Computed values

formula, symmetry, case, expt., method, remark, result
FeTeSe, Pmn21, -, -, GGA-PBEsol, -, Voigt–Reuss–Hill shear modulus 88.96 GPa; modulus of elasticity (Hill average) 214.7 GPa; ν_VRH 0.207; longitudinal sound speed in the polycrystalline material 5.477 km/s; transverse elastic wave velocity in the polycrystal 3.331 km/s
SnSi2O6, C222, on the lattice of GeSi2O6, -, GGA-PBE, -, lowest optical-branch frequency at the BZ center (negative for an imaginary mode) -149.0 cm-1
Na2O (sodium oxide), "Pn-3m, No. 224", -, -, WC, without LO-TO splitting, highest Γ-point phonon frequency 438 cm-1
ordered Cd0.5Hg0.5S0.5Te0.5, "P3m1, No. 156", "biaxial ε∥ = +1%, (0001) plane", -, PET-OMat-S (machine-learned potential), -, strain energy 1.213 meV per atom; average in-plane stress (tensile positive) 0.617 GPa
B3As2Sb, "P3m1, No. 156", -1.6% [0001] uniaxial strain, -, MACE-MPA-0 (machine-learned potential), -, V/N 15 A^3/atom
Bi (bismuth), "P4/nmm, No. 129", under an applied pressure of 2 GPa, "Bi (R-3m) at ambient pressure: volume = 34.99 Å³/atom (4 K, diffraction)", GGA-PBEsol, doubtful: the cell may not be fully relaxed, V/N 32 A^3/atom
VN (vanadium nitride), "Fm-3m, No. 225", -, "VN (Fm-3m): bulk modulus = 267.7 GPa (film, from elastic constants measured by line-focus acoustic microscopy)", r2SCAN+rVV10, -, bulk modulus K 345 GPa
WSeTe, "P63mc, No. 186", +2% [11-20] uniaxial strain, -, PBE+D3(BJ), -, lattice constant a 3.396 Å; lattice constant c 13.19 Å; mass per unit volume 9.730 g/cc; mean nearest-neighbour distance 2.599 Å; shortest Se–X distance (X in the first shell) 2.542 Å; maximum first-shell bond length around selenium 2.556 Å
CaCdC2O6, R-3, "+1.5% biaxial strain in the (10-10) plane, other dimensions held", -, GGA-PBEsol, -, strain energy 2.605 meV per atom; average in-plane stress (tensile positive) 2.746 GPa
KBiTi2Se6 (potassium bismuth titanium selenide), "P4/mmm, No. 123", -, -, MACE-MPA-0 (machine-learned potential), without LO-TO splitting, highest Γ-point phonon frequency 231 cm-1
Ba2RuNbO6 (barium ruthenium niobium oxide), "P4/mmm, No. 123", +1% [110] uniaxial strain, -, DFT-LDA, -, magnetic moment 0.1 μB per atom
TiO2, P42/nmc, at 7.5 GPa, "TiO2 (P42/mnm) at ambient pressure: volume = 10.39 Å³/atom (300 K, diffraction)", Buckingham (force field), -, V/N 9 A^3/atom
VTiCN, "P4/mmm, No. 123", -, -, PW91, doubtful: it includes the strain energy of another functional's geometry, E_form -1.0 eV atom⁻¹
Sc2MnS4Cl2, "I4/mmm, No. 139", +0.75% shear deformation between [110] and [001], -, GGA-PBE, -, magnetic moment 0.3 μB per atom
fcc titanium, -, -, Ti (P63/mmc): volume = 17.66 Å³/atom (diffraction), GGA-PBE, -, V/N 17 A^3/atom
Cu (copper), -, -, volume = 11.81 Å³/atom (diffraction), GGA-PBEsol, -, V/N 11 A^3/atom